formula, symmetry, case, theory, remark, result, experimental value
Ge2Si7C, Imm2, "Sn substituting for Ge (next to 2 C and 2 Si), 10% Sn", HISS, -, calculated max. energy gap near E_F 0.586 eV; calculated energy gap between occupied and unoccupied states 0.586 eV, -
MgAl2O4, Cmcm, "Ge substituting for O (next to 3 Al), 1 in 24", HSE06, -, calculated max. energy gap near E_F 3.150 eV; calculated energy gap between occupied and unoccupied states 1.726 eV, -
Ga7P4As3, Imm2, -, LDA, -, calculated max. energy gap near E_F 0.912 eV; calculated energy gap between occupied and unoccupied states 0.912 eV, -
TaVO5, Pnma, "vanadium-site molybdenum (Mo(V)), 1 out of 4", HSE06, "doubtful: a hybrid seldom loses a moment, so this one has probably kept a false state from its start", calculated max. energy gap near E_F 3.119 eV; calculated energy gap between occupied and unoccupied states 0.000 eV; net spin magnetic moment per cell 0.000 μB; highest spin moment of any atom 0.003 μB, -
CdZn5S6, R3, "neutral interstitial lithium (Li(i)), supercell size: 24 atoms", HSE06, -, calculated max. energy gap near E_F 2.892 eV; calculated energy gap between occupied and unoccupied states 0.000 eV, -
MgBi2F12, P-1, "fluorine-site oxygen (O(F)) (site 4 of 6), 1 out of 24", HISS, -, calculated max. energy gap near E_F 4.663 eV; calculated energy gap between occupied and unoccupied states 4.663 eV; net spin magnetic moment per cell 1 μB; highest spin moment of any atom 0.921 μB, -
Pb8S5Se3, Pmm2, -, GW (G0W0@r2SCAN), -, calculated max. energy gap near E_F 0.706 eV; calculated energy gap between occupied and unoccupied states 0.706 eV, -
KNiRhCl6, P312, -, r2SCAN, -, calculated max. energy gap near E_F 2.146 eV; calculated energy gap between occupied and unoccupied states 2.146 eV, -
diamond-cubic Ge, Fd-3m, "substitutional lithium impurity (Li(Ge)), with 3.12% lithium", HSE06, -, calculated max. energy gap near E_F 0.232 eV; calculated energy gap between occupied and unoccupied states 0.000 eV, -
Al7P3As4, P1, "neutral arsenic antisite on the phosphorus site (As(P)) (site 3 of 3), supercell size: 28 atoms", HSE06, -, calculated max. energy gap near E_F 2.077 eV; calculated energy gap between occupied and unoccupied states 2.077 eV, -
Bi2OS2, P4/nmm, "bismuth-site antimony (Sb(Bi)) (4-fold site), with 25% antimony", HSE06+D3, "doubtful: differences from other cells or methods may come from unequal k-meshes, smearings or other settings", calculated max. energy gap near E_F 0.919 eV; calculated energy gap between occupied and unoccupied states 0.919 eV, "Bi2OS2 (P4/nmm): optical gap 0.99 eV (from a Tauc plot that assumes a direct transition, at an unstated temperature, by diffuse reflectance, on a powder)"
HgZnSeTe, P-4m2, "zinc-site cadmium (Cd(Zn)) (next to 4 Te), 1 out of 8", evGW0@r2SCAN, -, calculated max. energy gap near E_F 0.571 eV; calculated energy gap between occupied and unoccupied states 0.571 eV, -